Calculated properties

Experiment gives unstrained PdTe (P63/mmc) a volume of 21.17 Å³/atom (diffraction). PET-OMat-S (machine-learned potential) predicts that PdTe (Fm-3m) (+1% biaxial strain in the (001) plane) has a mean atomic volume of 22.2 Å^3/atom.